First-principles data

Formula, Space group, System, Method, Remark, Theoretical E_g [eV], experiment
Al₃PAs₂, P3m1, biaxially strained by +0.5% in the (0001) plane, PBE0, -, 2.83, -
Sn₈S₇Se, Fmm2, lattice parameters set to Pb₈S₇Se values, LDA, -, 0.48, -
CdPbSe₂, Cm, -, HSE06, -, 1.13, -
Ge5Si3, Cm, -1.5% biaxial strain in the (001) plane, PBE, -, 0.00, -
WMo3S8, P-6m2, -1% biaxial strain in the (0001) plane, WC, -, 0.75, -
Ge₂N₂O, Cmc2₁, -1.2% strain applied along the [001] axis, HSE06@PBE, -, 4.05, -
LaSi₂NbO₈, I4̄m2, -, HSEsol, -, 3.76, -
YNbO4, P21/c, "-1.5% biaxial strain in the (100) plane, other dimensions held", HSE06@PBE, -, 4.23, "unstrained YNbO4 (monoclinic fergusonite, C2/c): band gap 4.56 eV (powder, 300 K, diffuse reflectance)"
Hf₂N, P4₂/mnm, biaxially strained by +2.4% in the (110) plane, PBE, -, 0.00, -
18R-ZnS, R3m, +0.5% uniaxial strain along [0001], PBEsol, -, 2.08, unstrained ZnS (phase not stated): band gap 3.6 eV (300 K)
cubic GeTe, Fm3̄m, -, PBEsol0, doubtful, 1.03, "GeTe (amorphous): optical gap 0.5 eV (300 K, photon energy where absorption coefficient is 100 cm-1, optical absorption)"
GeO₂, P6₃/mmc, -, HSE06@PBE, -, 4.86, "GeO2 (rutile, P42/mnm): band gap 4.6 eV"
PbHfBa₂O₆, Cmmm, lattice parameters set to Sr₂HfPbO₆ values, r2SCAN, -, 1.04, -
GaAlNa, P4/nmm, -, PBE+D3(BJ), -, 0.00, -
InNi₂Ag₃, P6̄m2, -, r2SCAN, -, 0.00, -
PbS, Fm3̄m, lattice parameters set to BaS values, r2SCAN, -, 1.23, "unstrained PbS (cubic, Fm-3m): band gap 0.41 eV (298 K)"
Ga₂SeS, P6̄m2, -, PBE0@PBE, -, 2.54, -
CuAl, P1̄, -, PW91, -, 0.00, "CuAl (body-centered orthorhombic): band gap 0 eV (metallic, no gap)"
SnPbO₂, I4̄m2, -, PBE+D3(BJ), -, 0.45, -
SnSi₄Ge₅, Imm2, -, PBEsol, doubtful: the gap is so narrow that the bands may be crossed or inverted, 0.06, -
SnS2, Fd-3m, -, GW (G0W0 from PBE), -, 1.82, "SnS2 (P-3m1): band gap 2.22 eV (single crystal, n-type, grown by chlorine vapor transport)"
Ga₄TeSe₂S, P3m1, -, LDA, -, 0.18, -
SnCdCu₂, P6̄m2, "+2.4% (112̄0) biaxial strain, out-of-plane dimension fixed", PBE, -, 0.00, -
CdSrSbF, P4/nmm, -, HSE06@PBE, -, 1.36, -